* InAl2BP4 [C2], Si substituting for B, 1 in 6: r²SCAN lattice constant a 7.666 Å, lattice constant b 10.76 Å, lattice constant c 3.830 Å, mean distance from the doped site to its 4 nearest neighbours 2.380 Å, change in volume per atom 1.510 %
* Pt<sub>2</sub>Pd<sub>3</sub> [I4/mmm], Li on the Pd site (next to 8 Pd and 4 Pt), 1 of 15 replaced: r²SCAN lattice constant a 2.759 Å, lattice constant c 19.58 Å, mean distance from the doped site to its 12 nearest neighbours 2.728 Å, change in volume per atom -0.756 %
* RhBiSe [P2<sub>1</sub>3]: r²SCAN lattice constant a 6.340 Å; vs lab value: a = 6.283 Å
* NiCu3 [I4/mmm], Pd substituting for Ni, 1 in 8: r²SCAN lattice constant a 3.589 Å, lattice constant c 7.014 Å, mean distance from the doped site to its 12 nearest neighbours 2.567 Å, change in volume per atom 1.486 %
* cubic indium nitride, Zr on the In site, x_Zr = 12.5%: r²SCAN lattice constant a 5.017 Å, mean distance from the doped site to its 4 nearest neighbours 2.094 Å, change in volume per atom 1.058 %
* InGa<sub>4</sub>Al<sub>2</sub>P<sub>7</sub> [R3m]: r²SCAN lattice constant a 3.903 Å, lattice constant c 67.13 Å
* SnGe2 [Cm], Sb substituting for Sn (next to 1 Ge and 3 Sn), 1 in 12: r²SCAN lattice constant a 15.73 Å, lattice constant b 4.228 Å, lattice constant c 10.05 Å, mean distance from the doped site to its 4 nearest neighbours 2.773 Å, change in volume per atom 0.380 %
* CaH12O6Cl2 [P321]: r²SCAN lattice constant a 7.842 Å, lattice constant c 3.902 Å; vs lab value: a = 7.86 Å
* Sr<sub>4</sub>Ca<sub>3</sub>Zn<sub>2</sub> [C2/m]: r²SCAN lattice constant a 19.38 Å, lattice constant b 4.270 Å, lattice constant c 10.25 Å, density 2.653 g/cm³, mean distance to the nearest neighbour 3.332 Å, β of the conventional cell 117.3 °
* orthorhombic PtSi [Pnma], Pd substituting for Si, 1 in 16: r²SCAN lattice constant a 5.624 Å, lattice constant b 3.540 Å, lattice constant c 6.062 Å, mean distance from the doped site to its 8 nearest neighbours 2.676 Å, change in volume per atom 0.076 %
* Lu<sub>3</sub>Pd<sub>4</sub> [R-3], Cu on the Pd site (site 2 of 3), 1 of 16 replaced: r²SCAN lattice constant a 12.91 Å, lattice constant c 5.612 Å, mean distance from the doped site to its 8 nearest neighbours 2.900 Å, change in volume per atom -0.158 %
* Ce<sub>2</sub>O<sub>2</sub>S [P-3m1]: GGA-PBEsol lattice constant a 3.900 Å, lattice constant c 6.685 Å, density 6.493 g/cm³, mean distance to the nearest neighbour 2.452 Å, shortest distance between two atoms 2.334 Å; vs lab value: a = 4.001, c = 6.888 Å (trigonal oxysulphide, 0.072 K, neutron powder diffraction), density = 6 g/cm³ (293 K)
* MoZnInF6 [P312]: GGA-PBEsol lattice constant a 5.498 Å, lattice constant c 5.798 Å
* Rb<sub>2</sub>CaSn<sub>2</sub>Se<sub>4</sub> [C2/m]: r²SCAN lattice constant a 17.75 Å, lattice constant b 4.201 Å, lattice constant c 8.808 Å, density 4.376 g/cm³, mean distance to the nearest neighbour 2.862 Å, β of the conventional cell 117.9 °
* Na<sub>2</sub>HgSe<sub>2</sub> [I4/mmm], Ca on the Na site, 1 of 10 replaced: r²SCAN lattice constant a 4.208 Å, lattice constant c 16.38 Å, mean distance from the doped site to its 5 nearest neighbours 2.936 Å, change in volume per atom -1.081 %
* TaMoNiAl [F-43m], Re substituting for Mo, 12.5% Re: r²SCAN lattice constant a 6.162 Å, mean distance from the doped site to its 8 nearest neighbours 2.658 Å, change in volume per atom -0.198 %